First-principles data

Calculations on CsSiS3 (space group P-1) (+1.5% uniaxial strain along [100]) with DFT-r2SCAN (remark: without LO-TO splitting) yield an ω_max(Γ) of 556 cm^-1. With DFT-r2SCAN, we obtain for tetragonal strontium aluminum niobate (space group I4/m) (remark: doubtful; without LO-TO splitting) an ω_max(Γ) of 849 cm^-1. With Hartree-Fock, we obtain for rhombohedral Ag3WO3F3 (space group R3) (remark: doubtful: it relaxed to a cell whose proportions differ from the given one's by over 8%; without LO-TO splitting) an ω_max(Γ) of 1019 cm^-1. Calculations on pyrite-type SiN2 (uniaxial strain ∥ [111]: +1%) with r²SCAN+D3(BJ) (remark: without LO-TO splitting) yield an ω_max(Γ) of 1024 cm^-1. Calculations on rock salt cadmium monoxide ((001)-plane biaxial strain: +1.2%) with DFT-r2SCAN (remark: without LO-TO splitting) yield an ω_max(Γ) of 298 cm^-1. As measured, unstrained CdO (rocksalt, Fm-3m) has a highest zone-centre phonon of 262 cm⁻¹ (infrared measurements). Calculations on CdGa2PbAs4 (space group I-42m) with DFT-PBEsol (remark: without LO-TO splitting) yield an ω_max(Γ) of 234 cm^-1. With DFT-r2SCAN, we obtain for hexagonal Zr3Ti3Ge2As (space group P-62m) (remark: without LO-TO splitting) an ω_max(Γ) of 315 cm^-1. Calculations on orthorhombic TiV3C4 (space group Pmm2) with DFT-PBEsol (remark: without LO-TO splitting) yield an ω_max(Γ) of 709 cm^-1. With DFT-PBEsol, we obtain for orthorhombic TaNb2Cr2Mo (space group Cmmm) (remark: without LO-TO splitting) an ω_max(Γ) of 262 cm^-1. With DFT-PBEsol, we obtain for Ca2MgSe3 (space group Cc) (remark: without LO-TO splitting) an ω_max(Γ) of 269 cm^-1. Calculations on AlGaN2 (space group R3m) (+1.6% biaxial strain in the (0001) plane) with DFT-PBEsol (remark: without LO-TO splitting) yield an ω_max(Γ) of 763 cm^-1. With PET-OMat-S (machine-learned potential), we obtain for CuSbTe (space group Pmn21) (remark: without LO-TO splitting) an ω_max(Γ) of 177 cm^-1. With PET-OMAD-S (machine-learned potential), we obtain for trigonal Mo3TiC2Sn2 (space group P3m1) (remark: without LO-TO splitting) an ω_max(Γ) of 644 cm^-1. With PET-OMat-S (machine-learned potential), we obtain for trigonal Zn3SeTe2 (space group P3m1) (remark: without LO-TO splitting) an ω_max(Γ) of 205 cm^-1. Calculations on orthorhombic TaNb2Co2Mo (space group Cmmm) with DFT-r2SCAN (remark: without LO-TO splitting) yield an ω_max(Γ) of 256 cm^-1. Calculations on tetragonal V2Sn (space group I4/mmm) (ε_biax = +2% in the (100) plane, all other strains zero) with DFT-PBEsol (remark: without LO-TO splitting) yield an ω_max(Γ) of 275 cm^-1.